{"formula": "orthorhombic Zr3HfO8", "sg": "Pmm2", "case": "under uniaxial strain of +3% in the [001] direction, other dimensions fixed", "xc": "r2SCAN", "remark": "doubtful", "directionally averaged hole effective mass (harmonic mean) [m_e]": 1.327}
{"formula": "Hg2Mn2N", "sg": "Cmmm", "xc": "PET-OMat-S (machine-learned potential)", "highest Gamma-point phonon wavenumber of the calculated cell [cm^-1]": 627.4}
{"formula": "tetragonal NaNbO3", "sg": "P4/mbm", "case": "-1% biaxial strain in the (100) plane", "xc": "PET-OMAD-S+D3(BJ) (machine-learned potential)", "strain energy [meV per atom]": 2.627, "average in-plane normal stress (+ tensile, − compressive) [GPa]": -3.726}
{"formula": "Bi2Al2As3Cl3", "case": "atomically thin sheet", "xc": "rVV10", "mean nearest-neighbor separation [Å]": 2.447, "thickness between the outermost atoms [Å]": 7.850, "lattice parameter a [Å]": 3.939, "b-axis lattice constant [Å]": 6.970, "average distance from the Cl site to its first coordination shell [Å]": 2.271}
{"formula": "In2Ga6Se5S3", "sg": "P3m1", "case": "-2.25% biaxial strain in the (0001) plane", "xc": "PET-OMat-S+D3(BJ) (machine-learned potential)", "strain energy [meV per atom]": 8.774, "average in-plane normal stress (+ tensile, − compressive) [GPa]": -2.648}
{"formula": "tetragonal SnSi5", "sg": "I-4m2", "xc": "PET-MAD-S 1.6 (machine-learned potential)", "G_VRH [GPa]": 45.64, "Young's modulus E in the Hill approximation [GPa]": 114.4, "elastic stiffness coefficient c11 [GPa]": 142.7, "elastic stiffness coefficient c12 [GPa]": 33.74, "elastic stiffness coefficient c13 [GPa]": 54.51, "elastic stiffness coefficient c33 [GPa]": 123.4}
{"formula": "monoclinic Zr2TiGeO8", "sg": "Cm", "case": "+3% (100) biaxial strain", "xc": "r2SCAN", "lattice parameter a [Å]": 12.24, "b-axis lattice constant [Å]": 3.967, "c-axis length [Å]": 7.060, "theoretical density [g/cc]": 4.379, "mean nearest-neighbor separation [Å]": 1.897, "min. Ti–1NN distance [Å]": 1.814}
{"formula": "rutile GeO2", "sg": "P42/mnm", "case": "+3% biaxial strain in the (001) plane, other dimensions held", "xc": "PBE+D2", "calculated band-gap energy [eV]": 0.7, "experiment": "unstrained GeO2 (rutile, P42/mnm): band gap 4.6 eV (single crystal, spectroscopic ellipsometry)"}
{"formula": "cubic LiLu4ScS8", "sg": "F-43m", "xc": "PBEsol", "effective mass of electrons [m_e]": 0.53}
{"formula": "trigonal BaNa2S2", "sg": "P-3m1", "case": "same cell size and shape as BaAg2S2", "xc": "PBEsol", "static relative permittivity": 8}
{"formula": "6H-SiC", "case": "uniaxially strained by +0.5% along [11-20]", "xc": "PBE", "volume [Å³/atom]": 11, "experiment": "unstrained SiC (6-layer polytype, P63mc): volume 10.36 Å³/atom (diffraction)"}
{"formula": "tetragonal SrO", "sg": "P4/nmm", "xc": "LDA", "effective mass of electrons [m_e]": 0.36, "experiment": "SrO (Fm-3m): electron mass 0.77 m_e (polaron, Hall mobility)"}
{"formula": "Nb3Cr2N5", "sg": "C2/m", "xc": "PBEsol", "remark": "doubtful: it includes the strain energy of another functional's geometry", "formation energy [eV/atom]": -1.0}
{"formula": "Ge5SiN8", "sg": "Pm", "case": "+3.6% shear strain between [010] and [001]", "xc": "PBE", "calculated smallest valence-to-conduction band gap at the same k-point [eV]": 2.258}
{"formula": "GeSi3O8", "sg": "Cmmm", "case": "+1.5% biaxial strain in the (010) plane", "xc": "PBE", "volume [Å³/atom]": 9}
{"formula": "orthorhombic Fe3CoSb8O16", "sg": "C222", "xc": "PBE+U", "formation energy [eV/atom]": -1.7}
{"formula": "orthorhombic Ba4Co2O7", "sg": "Cmce", "xc": "PBE+U", "volume [Å³/atom]": 17}
{"formula": "trigonal VSnS4", "sg": "P3m1", "xc": "MACE-MPA-0+D3(BJ) (machine-learned potential)", "volume [Å³/atom]": 20}
{"formula": "rhombohedral CuInTe2", "sg": "R3m", "xc": "PBEsol", "volume [Å³/atom]": 29, "experiment": "CuInTe2 (I-42d): volume 29.33 Å³/atom (diffraction)"}
{"formula": "trigonal LaScAl2O6", "sg": "P-3m1", "xc": "MACE-MPA-0+D3(BJ) (machine-learned potential)", "formation energy [eV/atom]": -3.3}
{"formula": "rhombohedral Ga4NPAs2", "sg": "R3m", "xc": "vdW-DF-cx", "N(E) within ~0.2 eV of E_F [states/eV per atom]": 0.070}
{"formula": "B2 NiAl", "xc": "r2SCAN", "volume [Å³/atom]": 12, "experiment": "volume 11.96 Å³/atom (diffraction)"}
{"formula": "WC-type NbN", "sg": "P-6m2", "xc": "r2SCAN", "theoretical density [g/cc]": 8.174, "mean nearest-neighbor separation [Å]": 2.230, "lattice parameter a [Å]": 2.953, "c-axis length [Å]": 2.877, "minimum distance from Nb to any other atom [Å]": 2.230, "experiment": "a = 2.95 Å (WC type, Nb-rich limit of homogeneity range); NbN (B1 (NaCl), Fm-3m): density 8.43 g/cm³"}
{"formula": "tetragonal Sc4YN5", "sg": "I4/mmm", "xc": "r2SCAN", "remark": "doubtful", "effective mass of electrons [m_e]": 0.23}